Computed values

| compound | symmetry | system | method | remark | volume per atom [A^3/atom] | expt. |
|---|---|---|---|---|---|---|
| tetragonal H2Hf | - | - | GGA-PBEsol | - | 8.5 | volume = 8.79 Å³/atom (diffraction) |
| Ca2TiNbO6 | P4/mmm | - | SevenNet-0 (machine-learned potential) | - | 12.6 | - |
| NaPb3 | P4/mmm | - | SevenNet-0 (machine-learned potential) | doubtful | 30.3 | NaPb3 (Pm-3m): volume = 28.93 Å³/atom (diffraction) |
| TiWAl | P-6m2 | at 5 GPa | RPBE | - | 15.8 | - |
| Ba2CaWO6 | I4/m | - | PET-OMAD-S (machine-learned potential) | - | 14.6 | volume = 14.76 Å³/atom (diffraction) |
| Sn2FeNbO6 | P4/mmm | at 1.5 GPa | GGA-PBEsol | - | 11.9 | - |
| orthorhombic As2GaIn2N | Imm2 | - | GGA-PBEsol | - | 21.4 | - |
| molybdomenite (O3PbSe) | - | - | rVV10 | - | 16.3 | volume = 15.93 Å³/atom (diffraction) |
| Al3PAs2 | P3m1 | +1% biaxial strain in the (0001) plane | GGA-PBEsol | - | 22.4 | - |
| KVSn3O8 | Cm | - | PBE+U | - | 13.9 | - |
| hexagonal Si3Y5 | P6_3/mcm | -1% uniaxial strain along [0001] | GGA-PBEsol | - | 23.7 | - |
| rhombohedral Co3GeIrSi3 | R3 | - | r²SCAN | - | 11.7 | - |
| cubic CaO6OsSr2 | Fm-3m | - | GGA-PBEsol | - | 13.8 | - |
| orthorhombic CHfNTi3 | Amm2 | -3% uniaxial strain along [100] | GGA-PBE | - | 13.4 | - |
| AlBN2 | P-6m2 | - | rev-vdW-DF2 | - | 11.3 | - |
| InAl2BP4 | P3m1 | +0.75% uniaxial strain along [0001] | r²SCAN | - | 19.6 | - |
| monoclinic IrPtRu2Si4 | Pm | - | GGA-PBE | - | 14.1 | - |
| GeSn6C7 | R3m | - | rev-vdW-DF2 | - | 15.9 | - |
| tetragonal Fe7Pd6Pt | P4/mmm | - | GGA-PBEsol | - | 13.2 | - |
| beta-Ga2O3 | - | +2.4% biaxial strain in the (001) plane | optB88-vdW | - | 11.2 | unstrained Ga2O3 (C2/m): volume = 10.44 Å³/atom (273 K, diffraction) |
| monoclinic NbO8RuV2 | Cm | +0.75% uniaxial strain along [001] | PET-OMat-S (machine-learned potential) | - | 12.9 | - |
| monoclinic Cd3SSe2 | Cm | -1% uniaxial strain along [001] | MACE-MPA-0 (machine-learned potential) | - | 28.8 | - |
| CoZnTe2 | R3m | -3% uniaxial strain along [1-100] | MACE-MPA-0 (machine-learned potential) | - | 26.3 | - |
| trigonal Mo2W | P-3m1 | +2.4% biaxial strain in the (0001) plane | r²SCAN | - | 16.2 | - |